GFN1-xTB (tight binding) run on ZrSi5C4Ge2 (Pmm2) (remark: doubtful: it relaxed to a cell whose proportions differ from the given one's by over 8%; without LO-TO splitting) finished: top optical phonon = 799 cm⁻¹
MACE-MPA-0 (machine-learned potential) run on Ge2Si5C5 (Cm) (remark: doubtful: it relaxed to a cell whose proportions differ from the given one's by over 8%; without LO-TO splitting) finished: top optical phonon = 804 cm⁻¹
PBE+D3 run on Sb2Se2Te (R-3m), biaxially strained by +3% in the (0001) plane (remark: without LO-TO splitting) finished: top optical phonon = 179 cm⁻¹
r²SCAN run on WS2, sheet, +1% biaxial strain in its plane (remark: without LO-TO splitting) finished: top optical phonon = 431 cm⁻¹
LDA run on Cd3S2Se (P3m1) (remark: without LO-TO splitting) finished: top optical phonon = 302 cm⁻¹
Stillinger-Weber (force field) run on Cd6HgSeTe6 (Cm) (remark: without LO-TO splitting) finished: top optical phonon = 231 cm⁻¹
PET-MAD-S 1.6 (machine-learned potential) run on ordered InSb0.5As0.5 (P3m1) (remark: without LO-TO splitting) finished: top optical phonon = 212 cm⁻¹
PBEsol run on half-Heusler MnAuSb, fixed MnPtSb cell (remark: without LO-TO splitting) finished: top optical phonon = 182 cm⁻¹
PET-OMAD-S+D3(BJ) (machine-learned potential) run on O1-NiO2, ε_biax = +1.5% in the (0001) plane, all other strains zero (remark: without LO-TO splitting) finished: top optical phonon = 626 cm⁻¹
r²SCAN run on GaS, sheet (remark: without LO-TO splitting) finished: top optical phonon = 365 cm⁻¹
MACE-MPA-0+D3(BJ) (machine-learned potential) run on cubic SrZrO3 (remark: without LO-TO splitting) finished: top optical phonon = 572 cm⁻¹
PET-OMAD-S (machine-learned potential) run on ordered In0.8Al0.2P0.2As0.8 (I4mm) (remark: without LO-TO splitting) finished: top optical phonon = 310 cm⁻¹
PBE+D3(BJ) run on ordered AlSe0.5S0.5 (R3m) (remark: without LO-TO splitting) finished: top optical phonon = 477 cm⁻¹
PET-OMat-S (machine-learned potential) run on ordered VWSn0.25Si0.75 (P-43m) (remark: without LO-TO splitting) finished: top optical phonon = 263 cm⁻¹
PBEsol run on zinc-blende InAs, under uniaxial strain of +0.75% in the [111] direction (remark: without LO-TO splitting) finished: top optical phonon = 207 cm⁻¹ [experiment: unstrained InAs (F-43m): highest zone-centre phonon 214.8 cm⁻¹]
LDA run on AgAs2 (Pnnm) (remark: doubtful: it relaxed to a cell whose proportions differ from the given one's by over 8%; without LO-TO splitting) finished: top optical phonon = 236 cm⁻¹
PET-MAD-S 1.6 (machine-learned potential) run on rhombohedral GeSe, biaxially strained by +1% in the (0001) plane (remark: doubtful: it relaxed to a cell whose proportions differ from the given one's by over 8%; without LO-TO splitting) finished: top optical phonon = 167 cm⁻¹ [experiment: unstrained GeSe (gamma, hexagonal layered, P63mc): highest zone-centre phonon 269 cm⁻¹ (Raman spectroscopy)]
SevenNet-l3i5 (machine-learned potential) run on ScPb2TaO6 (Amm2), biaxially strained by +3.6% in the (010) plane (remark: without LO-TO splitting) finished: top optical phonon = 655 cm⁻¹ [experiment: unstrained ScPb2TaO6 (Fm-3m): highest zone-centre phonon 830 cm⁻¹ (Raman scattering)]
PBEsol run on zinc-blende CdTe (F-43m), ε_biax = -3% in the (001) plane, all other strains zero (remark: without LO-TO splitting) finished: top optical phonon = 160 cm⁻¹ [experiment: unstrained CdTe (F-43m): highest zone-centre phonon 141 cm⁻¹ (Raman scattering)]
PBE run on Ba2ScTaO6 (P4/mmm), biaxially strained by -1.2% in the (001) plane (remark: without LO-TO splitting) finished: top optical phonon = 707 cm⁻¹
PET-OMAD-S (machine-learned potential) run on SnSi13 (R3) (remark: without LO-TO splitting) finished: top optical phonon = 496 cm⁻¹
GFN1-xTB (tight binding) run on ordered Hf0.25Zr0.75Se2 (P-3m1), biaxially strained by -0.8% in the (0001) plane (remark: doubtful: it relaxed to a cell whose proportions differ from the given one's by over 8%; without LO-TO splitting) finished: top optical phonon = 222 cm⁻¹
rVV10 run on Pb2SnI6 (P-3m1), +3% biaxial strain in the (0001) plane (remark: without LO-TO splitting) finished: top optical phonon = 127 cm⁻¹
PET-MAD-S 1.6 (machine-learned potential) run on B2 CdY (Pm-3m) (remark: without LO-TO splitting) finished: top optical phonon = 131 cm⁻¹
SevenNet-0 (machine-learned potential) run on In2GaP3 (I-4m2) (remark: without LO-TO splitting) finished: top optical phonon = 324 cm⁻¹
r²SCAN run on ordered AlP0.5As0.5 (P-4m2) (remark: without LO-TO splitting) finished: top optical phonon = 448 cm⁻¹
PBEsol run on wurtzite AlN (P63mc) (remark: without LO-TO splitting) finished: top optical phonon = 718 cm⁻¹ [experiment: AlN (F-43m): highest zone-centre phonon 646 cm⁻¹ (film, infrared spectroscopic ellipsometry)]
PBEsol run on CuAl (Pm-3m) (remark: without LO-TO splitting) finished: top optical phonon = 254 cm⁻¹
SevenNet-l3i5+D3(BJ) (machine-learned potential) run on ordered Cd0.25Zn0.75O (Amm2), biaxially strained by +3% in the (001) plane (remark: without LO-TO splitting) finished: top optical phonon = 524 cm⁻¹
PET-OMAD-S (machine-learned potential) run on rock-salt InN (Fm-3m) (remark: without LO-TO splitting) finished: top optical phonon = 296 cm⁻¹ [experiment: InN (F-43m): highest zone-centre phonon 457 cm⁻¹ (film, Raman scattering)]
PBEsol run on SrHfP2 (R-3m), at 1.5 GPa (remark: without LO-TO splitting) finished: top optical phonon = 332 cm⁻¹
PBE run on α-cristobalite SiO2, -1.5% axial strain along [001] at fixed cross-section (remark: without LO-TO splitting) finished: top optical phonon = 1167 cm⁻¹ [experiment: unstrained SiO2 (P41212): highest zone-centre phonon 1196 cm⁻¹ (powder, infrared spectroscopy)]